Computed values

Formula	Symmetry	Method	Result	measured
BaCrO<sub>4</sub> (barium chromate)	P2<sub>1</sub>/m	DFT (PBE)	calculated least direct gap 2.91 eV	BaCrO4 (Pnma): optical gap = 2.63 eV (at an unstated temperature)
BrClCr	I4<sub>1</sub>md	r²SCAN+U	calculated least direct gap 1.80 eV	-
Bi<sub>2</sub>Ca<sub>4</sub>O	I4/mmm	DFT (r2SCAN)	calculated least direct gap 1.48 eV	-
CaF<sub>5</sub>V	C2/c	DFT (PBE)	calculated least direct gap 0.35 eV	-
BaHgO<sub>2</sub>	P-31m	r²SCANh	calculated least direct gap 3.31 eV; density 7.18 g/cm³; energy above competing phases 65 meV/atom	-
BaMg<sub>5</sub>Sb<sub>4</sub>	I-4m2	hybrid DFT (HSE06)	calculated least direct gap 1.22 eV	-
Fe<sub>7</sub>Mg<sub>2</sub>Mn<sub>3</sub>O<sub>16</sub>	Cm	r²SCAN+U	calculated least direct gap 0.87 eV	-
K<sub>2</sub>O<sub>12</sub>Se<sub>4</sub>Zn<sub>3</sub>	C2/c	r²SCAN+rVV10	calculated least direct gap 4.57 eV	-
CuGa<sub>2</sub>LiTe<sub>4</sub>	I-42m	hybrid DFT (HSE06)	calculated least direct gap 1.10 eV	-
AuNa<sub>3</sub>Se<sub>2</sub>	R-3c	hybrid DFT (HSE06)	calculated least direct gap 3.61 eV	-
HfIrNaSn	F-43m	hybrid DFT (HSE06)	calculated least direct gap 2.27 eV	-
ordered Zr<sub>0.5</sub>Ti<sub>0.5</sub>O<sub>2</sub>	I-4m2	DFT (PBE)	calculated least direct gap 2.50 eV	Zr0.5Ti0.5O2 (alloy, Pbcn): band gap = 3.65 eV (diffuse reflectance at room temperature)